Calculated properties

1. COSe (R3m): r2SCAN+D3(BJ) reciprocal of the direction-averaged inverse hole effective mass 2.335 m₀, polycrystalline shear modulus in the Voigt-Reuss-Hill approximation 4.19 GPa, Young's modulus (Voigt–Reuss–Hill average) 10.43 GPa, C11 10.51 GPa, C12 3.95 GPa
2. C6Al2Cl10N2S4 (P-1), at 1.5 GPa: r2SCAN+D3(BJ) reciprocal of the direction-averaged inverse hole effective mass 3.206 m₀
3. NiAs-type BaO: PBEsol (remark: doubtful: two programs disagree under PBEsol) reciprocal of the direction-averaged inverse hole effective mass 0.768 m₀
4. Sr4PBiS (I4mm): PBEsol+D3(BJ) reciprocal of the direction-averaged inverse hole effective mass 0.374 m₀
5. C6H4BCl3N2Se (C2/m): r2SCAN+rVV10 (remark: doubtful) reciprocal of the direction-averaged inverse hole effective mass 2.288 m₀
6. Ba2PbTe3 (P-3m1), +2% biaxial (0001) strain at constant perpendicular cell length: PBEsol reciprocal of the direction-averaged inverse hole effective mass 0.532 m₀, strain energy E_s 6.929 meV atom⁻¹, half-trace of the in-plane stress tensor (compression negative) 1.420 GPa
7. LiVSe2 (R3m), +1.5% biaxial (0001) strain at constant perpendicular cell length: M11-L (remark: doubtful: the gap is so narrow that the bands may be inverted) reciprocal of the direction-averaged inverse hole effective mass 1.486 m₀
8. C4H20Cl6Ir2O6 (P-1), +0.8% isotropic strain within the (001) plane: r2SCAN+D3(BJ) (remark: doubtful) reciprocal of the direction-averaged inverse hole effective mass 7.301 m₀
9. Cd3SSe2 (P3m1): PBEsol reciprocal of the direction-averaged inverse hole effective mass 0.183 m₀
10. HfAl2F8 (C2/m): PBEsol reciprocal of the direction-averaged inverse hole effective mass 1.875 m₀, polycrystalline shear modulus in the Voigt-Reuss-Hill approximation 24.59 GPa, Young's modulus (Voigt–Reuss–Hill average) 63.91 GPa, Hill-averaged Poisson ratio 0.299, speed of sound (longitudinal, polycrystalline) 4.491 km/s
11. ordered In0.75Ga0.25Se0.75S0.25 (Cm), +2% isotropic strain within the (100) plane: r2SCAN+D3(BJ) reciprocal of the direction-averaged inverse hole effective mass 0.210 m₀, strain energy E_s 6.197 meV atom⁻¹, half-trace of the in-plane stress tensor (compression negative) 1.795 GPa
12. ScGeSbS4 (R3m): rev-vdW-DF2 (remark: doubtful: the gap is so narrow that the bands may be inverted) reciprocal of the direction-averaged inverse hole effective mass 0.404 m₀
13. orthorhombic KAlO2: LDA (remark: doubtful) reciprocal of the direction-averaged inverse hole effective mass 3.256 m₀
14. Li2MgSnSe4 (I-4): rSCAN reciprocal of the direction-averaged inverse hole effective mass 0.601 m₀
15. C6H6I2N2O (P-1): r2SCAN+D3(BJ) (remark: doubtful) reciprocal of the direction-averaged inverse hole effective mass 4.115 m₀
16. ordered Al0.75Ga0.25O (C2), +2% isotropic strain within the (001) plane: r2SCAN (remark: doubtful) reciprocal of the direction-averaged inverse hole effective mass 1.358 m₀
17. C7H3F2P (P21/m): LDA (remark: doubtful) reciprocal of the direction-averaged inverse hole effective mass 4.576 m₀
18. Ag3HfF7 (Cm): SCAN+rVV10 (remark: doubtful) reciprocal of the direction-averaged inverse hole effective mass 6.282 m₀
19. hexagonal ZnS: AM05 reciprocal of the direction-averaged inverse hole effective mass 0.455 m₀ [lab value: hole mass 1.4 m_e (along c, top)]
20. Cu2HgTiS4 (I-42m): WC (remark: doubtful) reciprocal of the direction-averaged inverse hole effective mass 0.622 m₀
21. N3Cl (Cmc21), at 4 GPa: LDA reciprocal of the direction-averaged inverse hole effective mass 3.637 m₀
22. Ag2ZnSiO4 (Pc), +0.8% isotropic strain within the (001) plane: r2SCAN (remark: doubtful) reciprocal of the direction-averaged inverse hole effective mass 3.355 m₀
23. V2MoO8 (Cmm2), uniaxially strained by +1.5% along [100]: TASK reciprocal of the direction-averaged inverse hole effective mass 1.972 m₀
24. In2TiF6 (C2/m): r2SCAN reciprocal of the direction-averaged inverse hole effective mass 0.694 m₀, median optical transition energy 5.363 eV